Calculated properties

r²SCAN gives Y2LiSb4 (No. 115) a V/N of 25.8 Å³/atom.

GGA-PBEsol predicts that Cd5HgS2Te4 (No. 156) has a V/N of 30.9 Å³/atom.

r²SCAN predicts that HfZn2 (No. 164) has a V/N of 16.4 Å³/atom. When HfZn2 (Fd-3m) is measured, the volume is 16.34 Å³/atom (diffraction).

r²SCAN gives AuPt (No. 59) a V/N of 16.4 Å³/atom.

MS0 predicts that BaTaNO2 (No. 99) has a V/N of 14.4 Å³/atom.

GFN1-xTB (tight binding) gives Pt7Sb (No. 225) a V/N of 15.8 Å³/atom.

GGA-PBEsol predicts that YSi2 (No. 139) has a V/N of 20.8 Å³/atom. In experiments on YSi2 (P6/mmm), the volume is 17.53 Å³/atom (diffraction).

GGA-PBEsol gives BaPdN (P42/mmc) a V/N of 20.3 Å³/atom.